First-principles data

GeNi3Ta2 (No. 194) by PBE => heat of formation -0.33 eV atom⁻¹
beta-quartz silica by MACE-MPA-0 (machine-learned potential) => wavenumber of the lowest-lying optical phonon at the Brillouin zone centre (negative if imaginary) -54.04 cm⁻¹
HgPbTe2 (P4/mmm) by PBEsol => heat of formation -0.17 eV atom⁻¹
Pb2CuTeO6 (I4/m) by r²SCAN => V/N 13.0 Å³/atom
rock-salt indium nitride (No. 225) by LDA => G_VRH 109.0 GPa, polycrystalline Young's modulus (Hill) 275.3 GPa, elastic constant C11 308.4 GPa, elastic constant C12 136.1 GPa, elastic constant C44 127.6 GPa
AlInN4Sc2 (No. 12), uniaxial [100] strain of +2.4% by PBEsol => V/N 11.1 Å³/atom
GeSi5 (No. 10), pressurized to 2 GPa by HSE06@PBE => calculated E_g 1.06 eV
HfO6SnZn2 (No. 146), pressurized to 16 GPa by MACE-MPA-0+D3(BJ) (machine-learned potential) => V/N 10.8 Å³/atom
Pb4SeTe5Zn2 (No. 6), uniaxial [100] strain of +1% by PBE => V/N 34.8 Å³/atom
CrSnTe3, two-dimensional crystal by PBEsol => average nearest-neighbor distance ⟨d_NN⟩ 2.737 Å, height difference Δz between the highest and lowest atoms 3.427 Å, lattice constant a 6.963 Å, average distance from the Sn site to its 4 nearest neighbors 2.775 Å
Ni3Pd (No. 225), pressurized to 12 GPa by SCAN => net magnetization 0.58 μ_B/atom [measured: Ni0.75Pd0.25 (alloy, Fm-3m) at ambient pressure: saturation moment per atom 0.59 μB]
ordered ZnS0.8Se0.2 (No. 119), (001) in-plane biaxial strain of +1.2% by r²SCAN => strain along the (001) plane normal -1.448 %
magnesium chromite (No. 141), (001) in-plane biaxial strain of +3% by mBJ => hole effective mass m_h* harmonically averaged over directions 2.485 m_e, largest atomic spin magnetic moment 2.740 μB [measured: unstrained MgCr2O4 (I41/amd): ordered moment 2.08 μB (for Cr, neutron diffraction)]
ReSSe, two-dimensional crystal by PBE (remark: doubtful) => net magnetization 0.21 μ_B/atom
ordered AlP0.6As0.4 (No. 119) by GFN1-xTB (tight binding) => elastic constant C44 45.02 GPa, Poisson's ratio (Voigt–Reuss–Hill average) 0.286, empirical-model Hv 5.192 GPa, v_L (polycrystal) 6.266 km/s, polycrystalline shear wave velocity 3.430 km/s, θ_D^el 409.8 K
ordered Sn1.5Ge1.5N4 (No. 5), +1% [100] uniaxial strain, lateral dimensions fixed by GLLB-SC (remark: doubtful) => hole effective mass m_h* harmonically averaged over directions 1.987 m_e
CGe2Si4 (No. 8), (010) in-plane biaxial strain of -3% by r²SCAN => DOS near E_F (about ±0.4 eV) 0.065 states/eV per atom
Ge5SSe2Te2 (P1), Cm order with 0% unlike pairs by PBEsol => V/N 23.2 Å³/atom
Ta2TiC3 (P-3m1), -1.5% uniaxial strain along [0001] by PBEsol => DOS near E_F (about ±0.2 eV) 0.314 states/eV per atom, elastic strain energy 3.717 meV/atom, applied uniaxial stress (σ > 0 for tension) -7.241 GPa
α-V2O5 (Pmmn), at 0.5 GPa by PBE+D3(BJ) => total (electronic + ionic) dielectric constant 19.0 [measured: V2O5 (Pmmn) at ambient pressure: static permittivity 13.84]
Ca2Cl2CrO2 (No. 139) by SevenNet-0 (machine-learned potential) (remark: not the ground state; without LO-TO splitting) => top zone-centre optical mode 649 cm⁻¹
chalcostibite copper antimony disulfide, (001) in-plane biaxial strain of +1.6% by HSE06 => calculated E_g 1.47 eV [measured: CuSbS2 (Pnma): optical gap 1.4 eV (taken as an indirect edge, at an unstated temperature, by diffuse reflectance, on a powder)]
ordered W0.25Mo0.75O3 (No. 6), (001) in-plane biaxial strain of -2.4% by r2SCAN+rVV10 => wavenumber of the lowest-lying optical phonon at the Brillouin zone centre (negative if imaginary) 40.49 cm⁻¹
CoMnNiPd (No. 25), (001) in-plane biaxial strain of +1.5% by PBEsol => calculated E_g 0.00 eV
MgCdZn2O4 (Pm), +1.5% shear strain between [100] and [010] by r²SCAN => effective mass of electrons 0.22 m_e
ordered Hf0.25Zr0.75S2 (No. 115) by HSE06@PBE => calculated direct gap E_g,dir 1.944 eV
GeHf3O8 (No. 38) by LAK (remark: doubtful: it includes the strain energy of another functional's geometry) => heat of formation -3.36 eV atom⁻¹
Bi2ClO4Y (No. 123) by r²SCAN => effective mass of electrons 0.28 m_e
C7Si (No. 215), (001) in-plane biaxial strain of -1% by mBJ => calculated E_g 3.41 eV
Al2Ga5InN8 (No. 8) by GFN1-xTB (tight binding) => V/N 13.3 Å³/atom
Al2BiLaO6 (No. 155), -4.5% (0001) biaxial strain, out-of-plane dimension fixed by CHGNet 0.3.0+D3(BJ) (machine-learned potential) => elastic strain energy 63.75 meV/atom, average in-plane normal stress (+ tensile, − compressive) -24.77 GPa
CaF2-type cobalt disilicide by PET-OMat-S (machine-learned potential) => wavenumber of the lowest-lying optical phonon at the Brillouin zone centre (negative if imaginary) 318.8 cm⁻¹